First-principles data

Our DFT code (r2SCAN) run on MoSe2:Nb ([Nb] = 10^20.3 cm⁻³, growth temperature 700 °C, anion share 0.65) (remark: an upper limit) finished: base-10 logarithm of the compensating charge per cubic centimeter = 12
DFT (r2SCAN) run on KLiSiF6 [P42/mmc] finished: mass density = 2.80 g/cm³, cohesion energy = 4.73 eV/atom
PBE-D3(BJ) run on GeO2 (framework type CAN) at T = 320 K and p = 6 bar finished: E − E_quartz = 13.0 kJ/mol per T
DFT (r2SCAN) run on Gd3Y2Pt2Ge (gadolinium yttrium platinum germanide) [I-42m] finished: V/N = 24.9 Å^3/atom
DFT (r2SCAN) run on CoMnFe2N4 [I-42m] finished: enthalpy of formation = -0.15 eV/atom
DFT (r2SCAN) run on BaTh3Cu2Ge4 (barium thorium copper germanide) [R-3m], (0001) face finished: γ_surf = 0.90 J/m2
r2SCAN+rVV10 run on PtGeS [Pca21], nonmagnetic calculation finished: enthalpy of formation = -0.69 eV/atom
DFT (r2SCAN) run on NaGa2F7 (sodium gallium fluoride) [P1] finished: enthalpy of formation = -2.90 eV/atom
DFT (r2SCAN) run on Li2Lu2Cu2P3 (lithium lutetium copper phosphide) [P-3m1] finished: mass density = 6.81 g/cm³, decomposition energy (negative if stable) = 30 meV/atom, cohesion energy = 4.35 eV/atom, Fermi-level density of states = 0.17 per eV per atom
PET-MAD (on structures that it relaxed, not DFT) run on YNiGe2 (yttrium nickel germanide) [Cmcm], (131) face finished: dissociative adsorption barrier of gas-phase H2 (MLIP, on MLIP-relaxed structures) = 0.00 eV, ΔE‡(H2* dissociation, MLIP//MLIP) = 0.30 eV
DFT (r2SCAN) run on Ti2Sb (titanium antimonide) [I4/mmm] finished: mass density = 6.37 g/cm³, decomposition energy (negative if stable) = -24 meV/atom, cohesion energy = 4.52 eV/atom, Fermi-level density of states = 0.70 per eV per atom
VASP (PBE) and PyCCE run on diamond NV⁻ (cap Ge+Ge, ε = (+1, +1, 0)%, [¹³C] = 0.57%) finished: A_iso(¹³C, C1) = 89.8 MHz, number of nuclear memories per center = 0.176, T_2,Ramsey = 4.25 µs, T_2 (Hahn echo) = 1.70 ms
Our DFT code (r2SCAN) run on GaAs:Be ([Be] = 10^16.91 cm⁻³, growth temperature 650 °C, anion share 0.1) (remark: in holes, at the solubility limit) finished: log10 of the doping limit in cm⁻³ = 19.59
r2SCAN+rVV10 run on CaSn2F6 (calcium tin fluoride) [P-1] finished: V/N = 16.0 Å^3/atom; vs lab value: volume 16.73 Å³/atom (diffraction)
r2SCAN+rVV10 run on zinc chromate (ZnCrO4) [Cmcm] finished: V/N = 11.7 Å^3/atom
DFT (r2SCAN) run on ReAlSi [Pnma], interstitial H finished: E_b of one added H atom = -1.45 eV, ΔV on adding one H atom = 3.4 Å³, ΔM_tot of the cell on adding one H atom = 0.00 μB
Our DFT code (r2SCAN) run on WS2-based alloy (MoS2 fraction: 20%, dopant: Ta, doping level: 10^20.55/cm³, growth temp.: 1100 °C, anion share: 0.7) finished: log₁₀ of the free-hole density n_h in cm⁻³ = 20.55, chemical-potential supersaturation = -0.210 eV
Our DFT code (r2SCAN) run on crystal of CuAlO2 with magnesium doping of 10^19.3 per cm³, thermally annealed at 410 °C following 500 °C growth at anion share 0.62 and copper share 1 under hydrogen at 10^−1 bar (remark: hydrogen from H2 or its compound with the anion, whichever gives it the lower chemical potential; an upper limit) finished: base-10 logarithm of the compensating charge per cubic centimeter = 12
DFT (r2SCAN) run on Pu-Ni compound PuNi [Cmcm] finished: enthalpy of formation = -0.20 eV/atom
band-to-band tunnelling in the simulated diode, from HSE06-matched PBE bands run on 0.92 µm of GaAs, doped to 1e15 cm⁻³ finished: log10(J_tunnel) at V_BR = -13.1 A/cm²
VASP (PBEsol with hybrid band edges) run on cubic GaN doped with magnesium to a concentration of 10^16 cm⁻³ and annealed at 590 °C after growth at 850 °C, anion share 0.9 and a hydrogen pressure of 10^0 bar (remark: hydrogen from H2 or its compound with the anion, whichever gives it the lower chemical potential) finished: acceptor level measured from the valence-band edge = 0.127 eV
r2SCAN+D4 run on PtTeS [P31c] finished: magnetic moment per atom = 0.00 Bohr magnetons per atom
r2SCAN+rVV10 run on Li-Mg-Pt-Sn compound LiMgPtSn [F-43m], (210) face finished: γ_surf = 1.20 J/m2
VASP (PBEsol with hybrid band edges) run on GaSb, doped with 10^19.9 cm⁻³ Zn, grown at 700 °C with anion share 0.65 and 10^−1 bar of hydrogen, annealed at 400 °C finished: log₁₀ of the free-hole density n_h in cm⁻³ = 19.90, acceptor level measured from the valence-band edge = 0.0107 eV, chemical-potential supersaturation = -0.277 eV
hybrid DFT (HSE06) run on CaY2Te4 [Fd-3m] finished: theoretical smallest direct gap = 2.35 eV
r2SCAN+rVV10 run on Ni2Ce3B2N3 [I4/mmm] finished: mass density = 7.79 g/cm³, decomposition energy (negative if stable) = -6 meV/atom, cohesion energy = 6.25 eV/atom, Fermi-level density of states = 0.60 per eV per atom
HSE (33% exact exchange) defect energies in mass action run on SnO:Na ([Na] = 10^17 cm⁻³, growth temperature 295 °C, anion share 1) finished: log₁₀ of the free-hole density n_h in cm⁻³ = 17.00, log10 of the solubility limit in cm⁻³ = 18.30, chemical-potential supersaturation = -0.177 eV
DFT (r2SCAN) run on SrMgH4 (strontium magnesium hydride) [Cmc21] finished: mass density = 2.59 g/cm³, decomposition energy (negative if stable) = -6 meV/atom, cohesion energy = 2.63 eV/atom
VASP (PBEsol) run on Cu Σ5(210) grain boundary co-doped with B and Zr finished: grain-boundary energy γ_GB = -0.950 J/m2, work per unit area to separate the interface into two free surfaces = 3.63 J/m2, excess volume per GB area ΔV/A = 0.990 Å
hybrid DFT (HSE06) run on SrPdO2 (strontium palladium oxide) [P4/mmm] finished: theoretical band gap E_g = 0.36 eV
VASP (PBEsol with hybrid band edges) run on WS2-based alloy (WSe2 fraction: 50%, dopant: Nb, doping level: 10^19.8/cm³, growth temp.: 900 °C, anion share: 0.7) finished: log₁₀ of the free-hole density n_h in cm⁻³ = 18.82, chemical-potential supersaturation = -0.466 eV
VASP (PBEsol) run on +0.315%-strained GaAs with Cd impurities at a density of 1.3×10¹⁴ cm⁻³ (remark: the next with an even envelope) finished: energy splitting to the next level = 10.4 meV